{"compound": "Ta2CuAl", "space_group": "Pmmm", "method": "DFT (PBEsol)", "density of states within about 0.2 eV of the Fermi level [states/eV per atom]": 0.524, "mean Fermi velocity [10⁵ m/s]": 3.763, "shear modulus (Hill average) [GPa]": 71.73, "Young's modulus (Hill average) [GPa]": 190.2, "Poisson's ratio (Hill average)": 0.326, "longitudinal speed of sound in a polycrystal [km/s]": 4.775}
{"compound": "hexagonal In₂GaAlO₆", "space_group": "P6̄m2", "system": "neutral interstitial copper, cell size N_atoms = 30", "method": "DFT (PBEsol)", "largest shift of a host atom [Å]": 1.157}
{"compound": "Pb4S2SeTe", "space_group": "P2/m", "system": "Na substituting for Pb (next to 3 S, 1 Se and 2 Te), 1 in 16", "method": "DFT (PBE)", "lattice constant a [Å]": 7.581, "lattice constant b [Å]": 4.360, "lattice constant c [Å]": 7.554, "mean distance from the doped site to its 6 nearest neighbours [Å]": 3.077, "change in volume per atom [%]": -1.558}
{"compound": "Fe₂Ni", "system": "(101̄0)-oriented slab, film thickness ~10 Å, {211}-oriented with respect to the parent cubic axes", "method": "DFT-LDA", "lattice constant a [Å]": 2.373, "lattice constant b [Å]": 3.900, "mean distance to the nearest neighbour [Å]": 2.312, "height between the outermost atoms [Å]": 8.795}
{"compound": "tetragonal SrPd₂As₂", "space_group": "I4/mmm", "method": "DFT (PBEsol)", "density of states within about 0.2 eV of the Fermi level [states/eV per atom]": 0.384}
{"compound": "CsLi2Cl3", "space_group": "Cmcm", "system": "(110) surface, 21.9 Å film", "method": "MACE-MPA-0+D3(BJ) (machine-learned potential)", "surface energy [J/m2]": 0.23}
{"compound": "monoclinic MoSSe", "space_group": "Cm", "system": "isolated sheet, 4-layer slab", "method": "r2SCAN+D3(BJ)", "cleavage energy [J/m2]": 0.46}
{"compound": "trigonal MgZn₂O₃", "space_group": "P3m1", "system": "(112̄0)-oriented surface, 8.0 Å thin film", "method": "DFT-LDA", "electron affinity [eV]": 4.18}
{"compound": "monoclinic NbMoAs₂", "space_group": "P2₁/m", "system": "(010)-oriented surface, 3.5 Å thin film", "method": "DFT-LDA", "work function [eV]": 4.98}
{"compound": "trigonal GeSi₂C₂Sn", "space_group": "P3m1", "system": "(112̄0)-oriented surface, 3.5 Å thin film", "method": "PBE+D3", "ionization energy [eV]": 4.51}
{"compound": "monoclinic niobium tetrachloride (NbCl₄)", "space_group": "C2/m", "method": "PBE+D3(BJ)", "lattice constant a [Å]": 11.74, "lattice constant b [Å]": 6.796, "lattice constant c [Å]": 8.191, "measured": "b = 6.823 Å (X-ray diffraction, on the paper's own axes)"}
{"compound": "rhombohedral ScFeCl₆", "space_group": "R3", "system": "isolated sheet, 2-layer slab", "method": "DFT-LDA", "ionization energy [eV]": 7.42}
{"compound": "monoclinic Pb₂Cd₂SSe₃", "space_group": "Pm", "method": "DFT (PBE)", "lattice constant a [Å]": 7.248, "lattice constant b [Å]": 4.194, "lattice constant c [Å]": 7.254, "β of the conventional cell [°]": 109.4}
{"compound": "hexagonal Mg₃La₃TlGa₂", "space_group": "P6̄", "method": "DFT (PBE)", "density [g/cm³]": 5.719, "mean distance to the nearest neighbour [Å]": 3.065, "lattice constant a [Å]": 7.713, "lattice constant c [Å]": 4.697, "mean distance from Tl to its 9 nearest neighbours [Å]": 3.240, "mean distance from Ga to its 9 nearest neighbours [Å]": 3.112}
{"compound": "HfNiSi2", "space_group": "Pmn21", "system": "(100) surface, 3.9 Å film", "method": "DFT (PBE)", "work function [eV]": 4.42}
{"compound": "orthorhombic PbGa₂O₄", "space_group": "Ama2", "system": "bromine-for-oxygen substitution (site 2 of 3), dopant: Br, 12.5%", "method": "DFT (PBEsol)", "lattice constant a [Å]": 9.185, "lattice constant b [Å]": 10.05, "lattice constant c [Å]": 5.341, "mean distance from the doped site to its 2 nearest neighbours [Å]": 2.574, "change in volume per atom [%]": 15.96}
{"compound": "Si3CGe2", "space_group": "P3m1", "system": "neutral Ge vacancy (site 2 of 2), 24-atom cell, from the pure elements", "method": "RPBE", "remark": "doubtful: it includes the strain energy of another functional's geometry", "formation energy [eV]": 0.83}
{"compound": "hexagonal gallium(II) sulfide (GaS)", "space_group": "P6₃mc", "method": "r2SCAN+D3(BJ)", "volume [Å³/atom]": 21.5, "measured": "GaS (P63/mmc): volume 21.57 Å³/atom (diffraction)"}
{"compound": "B2 CoFe", "system": "(110)-oriented surface, 12.1 Å thin film", "method": "DFT (PBE)", "net magnetic moment [μB/atom]": 2.26}
{"compound": "trigonal PtSTe", "space_group": "P3̄m1", "system": "antimony-for-tellurium substitution, 1/8 substitution", "method": "r2SCAN+D3(BJ)-ATM", "density of states within about 0.4 eV of the Fermi level [states/eV per atom]": 0.399}
{"compound": "tetragonal KCdSb", "space_group": "P4/nmm", "system": "sulfur-for-antimony substitution, 1/8 substitution", "method": "DFT-LDA", "substitution energy [eV]": -0.54}
{"compound": "ilmenite nickel titanium oxide", "space_group": "R3̄", "system": "iron-for-nickel substitution, dopant: Fe, 12.5%", "method": "DFT (r2SCAN)", "remark": "not the ground state", "lattice constant a [Å]": 5.034, "lattice constant c [Å]": 13.73, "mean distance from the doped site to its 6 nearest neighbours [Å]": 2.082, "change in volume per atom [%]": 0.399}
{"compound": "CaCdF4", "space_group": "C2/m", "method": "PBEsol+D3", "remark": "doubtful: it includes the strain energy of another functional's geometry", "formation energy [eV/atom]": -3.26}
{"compound": "monoclinic GeSiP₂", "space_group": "Cm", "system": "(010)-oriented surface, 3.5 Å thin film", "method": "DFT-LDA", "ionization energy [eV]": 5.07}